DFT results

r²SCAN predicts that monoclinic Am2O2(SO4) (C2/c) has a site-projected magnetic moment of Am of 5.44 μB.

r2SCAN+U predicts that monoclinic Ba2NiMnClF7 (P2_1/m) has a site-projected magnetic moment of Ni of -1.71 μB and a site-projected magnetic moment of Mn of 4.17 μB.

r²SCAN predicts that trigonal NiRhCu (P3m1) has a site-projected magnetic moment of Ni of 0.87 μB, a site-projected magnetic moment of Rh of 0.46 μB and a site-projected magnetic moment of Cu of 0.04 μB.

r²SCAN predicts that VFe4Au (F-43m) has a site-projected magnetic moment of V of -2.41 μB, a site-projected magnetic moment of Fe of 2.67 μB and a site-projected magnetic moment of Au of 0.07 μB.

r2SCAN+U gives monoclinic NaCa2PuO6 (P2_1/c) a site-projected magnetic moment of Pu of 1.23 μB.

r2SCAN+U predicts that Ba2CoPdO6 (C2/m) has a site-projected magnetic moment of Pd of 0.19 μB.

r²SCAN gives cubic Ra2EuRhO6 (Fm-3m) a site-projected magnetic moment of Eu of 6.05 μB, a site-projected magnetic moment of Rh of -0.95 μB and a site-projected magnetic moment of O of -0.17 μB.

r2SCAN+U+rVV10 predicts that monoclinic TlAgMnBr5 (C2/c) has a site-projected magnetic moment of Ag of -0.16 μB and a site-projected magnetic moment of Mn of 4.31 μB.

r²SCAN gives tetragonal CeRhC2 (P4_3) a site-projected magnetic moment of Ce of 0.91 μB and a site-projected magnetic moment of Rh of -0.03 μB. Measurements on it find an ordered moment of 0.682 μB (for Ce, a root mean square over the incommensurate structure, at 0.3 K, by neutron diffraction, on a powder).

r²SCAN predicts that PuTiO3Cl (C2/m) has a site-projected magnetic moment of Pu of 4.26 μB and a site-projected magnetic moment of Ti of 0.05 μB.

r²SCAN gives ScMnNi (Imma) a site-projected magnetic moment of Sc of -0.46 μB, a site-projected magnetic moment of Mn of 3.29 μB and a site-projected magnetic moment of Ni of 0.53 μB.

r2SCAN+U+rVV10 predicts that CsTlV2Br8 (R-3) has a site-projected magnetic moment of V of 1.76 μB.

r2SCAN+rVV10 gives RbPuI4 (C2/m) a site-projected magnetic moment of Pu of 4.93 μB.

r2SCAN+rVV10 gives hexagonal K6NbP4 (P6_3mc) a site-projected magnetic moment of Nb of -0.09 μB.

r2SCAN+U+rVV10 predicts that CrAmI6 (C2/m) has a site-projected magnetic moment of Cr of 3.26 μB and a site-projected magnetic moment of Am of 6.06 μB.

r²SCAN predicts that orthorhombic Fe6CoIr5 (Immm) has a site-projected magnetic moment of Co of 2.10 μB.

r2SCAN+U predicts that trigonal Sr3Ni2PuO9 (P-3m1) has a site-projected magnetic moment of Ni of 1.42 μB and a site-projected magnetic moment of Pu of 1.65 μB.

r²SCAN predicts that monoclinic V3CrRh (C2/m) has a site-projected magnetic moment of Cr of 1.47 μB.

r2SCAN+U+rVV10 gives LiBaVCl6 (P312) a site-projected magnetic moment of V of 1.76 μB.

r²SCAN gives orthorhombic PuOsB2 (Pnma) a site-projected magnetic moment of Pu of 4.11 μB, a site-projected magnetic moment of Os of -0.21 μB and a site-projected magnetic moment of B of -0.04 μB.

r²SCAN predicts that monoclinic Ba2EuAlO5 (P2_1) has a site-projected magnetic moment of Eu of 5.91 μB.

r²SCAN predicts that NbFePd14 (P4/mmm) has a site-projected magnetic moment of Nb of -0.12 μB and a site-projected magnetic moment of Fe of 3.59 μB.

r²SCAN predicts that tetragonal BiU2N2 (I4/mmm) has a site-projected magnetic moment of Bi of -0.23 μB, a site-projected magnetic moment of U of 1.41 μB and a site-projected magnetic moment of N of -0.13 μB.

r²SCAN predicts that trigonal Na3Ca(BO3)2 (P-3m1) has a site-projected magnetic moment of O of 0.12 μB.